First-principles data

vdW-DF-C09 gives Ge3SnSi2N8 (space group Pm) a formation energy of -0.50 eV/atom. PET-OMAD-S (machine-learned potential) predicts that the (001) surface of TiGeSi (space group C2/c) (8.7 Å film) has a surface energy of 1.79 J/m2. PBEsol gives magnesium tantalate(001) surface (space group P42/mnm) (4.6 Å film) an electron affinity of 5.77 eV. PBE+D3 predicts that In substituting for Si in HgSiN2 (space group R3m) (1 in 7) (remark: doubtful: it includes the strain energy of another functional's geometry) has a substitution energy of 1.01 eV. PBE gives a neutral Si vacancy (site 6 of 12) in GeSi3 (space group P3m1) (48-atom cell) (remark: doubtful) a net spin moment of the cell of 0.032 μB. PBE gives YSi2TaO8 (space group I-4m2) an electron effective mass of 2.04 m_e. TPSS gives In3YN4 (space group R-3m) a calculated band gap of 0.69 eV. When ScAg (Pm-3m) is measured, a = 3.412 Å (experimental lattice constant quoted from earlier work). PBE predicts that B2 ScAg (space group Pm-3m) has a lattice constant a of 3.440 Å, a density of 6.232 g/cm³, a mean distance to the nearest neighbour of 2.979 Å and a shortest distance between two atoms of 2.979 Å. PBEsol predicts that NbTaLiNaS6 (space group R3) (remark: doubtful) has an electron effective mass of 0.49 m_e. PBE+D3(BJ) gives BiSbSTe2 (space group C2/m) a mean spacing of the layers of 9.680 Å. PET-OMat-S (machine-learned potential) gives a neutral rhodium vacancy defect (Vac_Rh) in cubic Laves phase Rh2Y (24-atom cell, Rh-rich) a formation energy of 2.18 eV. r²SCAN+rVV10 gives β-yttrium pyrosilicate(110) surface (space group C2/m) (5.4 Å film) an ionization potential of 6.34 eV.